According to DFT-PBE, Sn2GeC (#115) has a cell volume per atom of 22.7 Å³/atom.
According to SevenNet-l3i5+D3(BJ) (machine-learned potential), Mg8S6SeTe (#8) has a cell volume per atom of 23.8 Å³/atom.
At the DFT-PBE level, a neutral Zr-on-Hf antisite (site 3 of 3) in ZrHf3O8 (Pmmm) (24-atom cell) shows a calculated widest DOS gap near the Fermi level EF of 3.706 eV and a calculated occupied-unoccupied gap of 3.706 eV.
According to PET-OMat-S (machine-learned potential), Mg2Cd4ZnHgTe8 (#44) has a K0 of 35 GPa.
At the SevenNet-0 (machine-learned potential) level, FeNi3ZnAl3 (#99) shows a cell volume per atom of 12.0 Å³/atom.
At the DFT-PBEsol level, a substitutional Al impurity at the Zn site (AlZn) in Pt6ZnSn (#123) (1-in-4 replacement) (remark: doubtful: it includes the strain energy of another functional's geometry) shows a ΔE_sub of -1.45 eV.
At the DFT-PBEsol level, a substitutional Ga impurity at the Si site (GaSi) in ordered TiSi0.5Ge0.5 (#47) (Ga doping level: 12.5%) shows a unit cell dimension a of 3.647 Å, a unit-cell parameter b of 3.779 Å, a c lattice constant of 4.322 Å, an average distance from the dopant site to its 12 nearest neighbors of 2.784 Å and a per-atom volume change ΔV/V0 of 0.280 %.
According to DFT-r2SCAN, the (110) surface of Cr3Si (Fm-3m) (6.0 Å film) (remark: doubtful) has a calculated electronic band gap of 0.00 eV. When bulk Cr3Si (A15, Pm-3n) is measured, the band gap is 0 eV (metallic, no gap).
At the rev-vdW-DF2 level, Li substituting for Ru in Heusler TiRu2Al (Fm-3m) (1 in 16) (remark: doubtful) shows an average DOS within approximately ±0.4 eV of the Fermi level of 0.621 states/eV per atom.
At the DFT-r2SCAN level, CuAl2-type Zr2Fe shows a unit cell dimension a of 6.222 Å, a c lattice constant of 5.750 Å, a mass density of 7.110 g/cm^3, a mean NN distance of 2.697 Å and a shortest interatomic distance of 2.697 Å. In experiments on it, a = 6.369, c = 5.591 Å (powder X-ray diffraction).
According to MS2, spinel FeSc2S4 (remark: doubtful) has an average DOS within approximately ±0.4 eV of the Fermi level of 0.389 states/eV per atom and a spin polarisation of the electronic states near the Fermi level of -98.07 %.
At the DFT-PBEsol level, a substitutional N impurity at the O site (NO) in NiO (#166) (1-in-14 replacement) shows a unit cell dimension a of 2.916 Å, a c lattice constant of 7.075 Å, an average distance from the dopant site to its 6 nearest neighbors of 1.951 Å and a per-atom volume change ΔV/V0 of -0.677 %.